compound & symmetry & case & measured & functional & remark & result \\
\hline
SrMgTiPt2 & I-4m2 & - & - & PET-OMat-S (machine-learned potential) & - & elastic constant C44 30.14 GPa; Poisson's ratio (Hill average) 0.338; longitudinal speed of sound in a polycrystal 3.831 km/s; transverse speed of sound in a polycrystal 1.896 km/s; elastic Debye temperature 228.1 K \\
W3Te4S2 & P1 & - & - & LAK & doubtful: it includes the strain energy of another functional's geometry & energy of formation -0.3 eV/atom \\
CuAuBa$_2$ & No. 225 & in the unit cell of Ca$_2$AuCu & - & r2SCAN meta-GGA & - & density of states within about 0.2 eV of the Fermi level 0.715 states/eV per atom; mean Fermi velocity 5.509 10⁵ m/s; Drude plasma energy (mean over directions) 6.298 eV; resistivity times mean free path, ρλ (mean over directions) 9.053 10⁻¹⁶ Ω m² \\
In$_6$Sr$_4$O$_{12}$Te & No. 217 & - & - & HSE06 hybrid DFT & - & density 4.213 g/cm³; mean distance to the nearest neighbour 2.158 Å; lattice constant a 10.23 Å; mean distance from the In site to its 4 nearest neighbours 2.044 Å \\
Cu$_2$ScLaO$_2$Te$_2$ & No. 99 & - & - & DFT-LDA & - & calculated smallest direct gap 0.925 eV \\
LiAuTe & P63mc & - & - & DFT (PBEsol) & - & elastic constant C44 10.76 GPa; Poisson's ratio (Hill average) 0.394; longitudinal speed of sound in a polycrystal 3.011 km/s; transverse speed of sound in a polycrystal 1.262 km/s; elastic Debye temperature 152.4 K \\
KRb3I4Br2Cl2 & P1 & - & - & HSE06 hybrid DFT & - & calculated band gap 3.0 eV \\
CdAg$_2$GeS$_2$Se$_2$ & No. 42 & - & - & BEEF-vdW & - & volume 26 Å³/atom \\
bcc Li & - & - & volume = 21.61 Å³/atom (293 K, diffraction) & SCAN & - & volume 21 Å³/atom \\
Ag$_2$Sb & No. 225 & - & - & OFR2 & - & volume 23 Å³/atom \\
Al$_4$Ni$_3$Cu & No. 65 & - & - & DFT-LDA & - & volume 12 Å³/atom \\
Fe$_2$Sr$_2$OSe$_2$F$_2$ & No. 139 & external pressure of 12 GPa & - & PBEsol+DMFT & - & largest lasting moment of a d shell in the paramagnet 3.763 μB; largest instantaneous moment of a d shell 3.798 μB \\
NbTa$_2$N$_3$ & No. 38 & - & - & HSE06 hybrid DFT & doubtful: it includes the strain energy of another functional's geometry & energy of formation -1.3 eV/atom \\
MoNb$_3$ & No. 71 & - & - & RPA@r²SCAN & - & energy of formation -0.1 eV/atom \\
WVCN & No. 156 & -0.8% strain applied along the [11$\bar{2}$0] axis & - & DFT (PBEsol) & doubtful & electron-phonon coupling constant λ 0.117; electrons' mean free path at 300 K 16.55 nm \\
AgO & No. 131 & - & - & DFT-LDA & - & density of states within about 0.2 eV of the Fermi level 0.433 states/eV per atom; mean Fermi velocity 3.671 10⁵ m/s \\
Al$_2$Sr$_2$Si$_2$P$_5$N & No. 1 & - & - & DFT (PBEsol) & - & mean electron mass 0.52 m_e \\
BiBa$_2$K$_2$Sb & No. 115 & 1/1 superlattice & - & AM05 & doubtful: it includes the strain energy of another functional's geometry & energy of formation -0.7 eV/atom \\
Hf2NiAl3 & R-3m & - & - & LAK & - & volume 16 Å³/atom \\
Ni3PdGa8 & Pm-3m & - & - & SCAN & doubtful: it includes the strain energy of another functional's geometry & energy of formation -0.4 eV/atom \\
Al$_2$GaB$_2$N$_5$ & No. 44 & external pressure of 4 GPa & - & TASK & - & calculated band gap 3.9 eV \\
RuRh3 & I4/mmm & - & - & PET-MAD-S 1.6 (machine-learned potential) & - & bulk modulus 255 GPa \\
NiCo$_2$Ge$_2$ & No. 160 & ε = +1.6% along [11$\bar{2}$0], all other strain components zero & - & AM05 & - & density of states within about 0.2 eV of the Fermi level 0.524 states/eV per atom \\
Zn$_3$Mg$_2$Se$_4$Te & No. 44 & external pressure of 6 GPa & - & r2SCAN meta-GGA & - & longest distance from Zn to its first shell of neighbours 2.541 Å; change in volume -8.611 % \\
Al$_2$InMn & No. 139 & - & - & PET-OMat-S (machine-learned potential) & - & energy of formation 0.0 eV/atom \\
GaAl3N4 & P-43m & -0.75% biaxial strain in the (001) plane & - & PET-MAD-S 1.6 (machine-learned potential) & - & volume 11 Å³/atom \\
La$_4$GeP & No. 123 & - & - & PET-MAD-S 1.6 (machine-learned potential) & - & lowest optical phonon at the zone centre (negative if imaginary) 37.40 cm⁻¹ \\
V$_4$WSc & No. 216 & - & - & r2SCAN meta-GGA & without LO-TO splitting & top optical phonon 313 cm-1 \\
SnZn$_2$Ge$_2$O$_8$ & No. 12 & - & - & MACE-MPA-0+D3(BJ) (machine-learned potential) & doubtful: the cell and its end members may not have kept one structure & energy of mixing from Zn2Ge3O8 and Zn2Sn3O8 in the C2/m structure 27.63 meV/atom \\
PdCa$_2$H$_4$ & No. 139 & - & - & r2SCAN meta-GGA & - & volume 12 Å³/atom \\
PtSe2Br6 & P-1 & - & - & optB86b-vdW & - & energy of formation -0.4 eV/atom \\
YZrIn2 & Fm-3m & - & - & r²SCAN+D3(BJ)-ATM & - & density of states within about 0.2 eV of the Fermi level 1.126 states/eV per atom; mean Fermi velocity 3.057 10⁵ m/s \\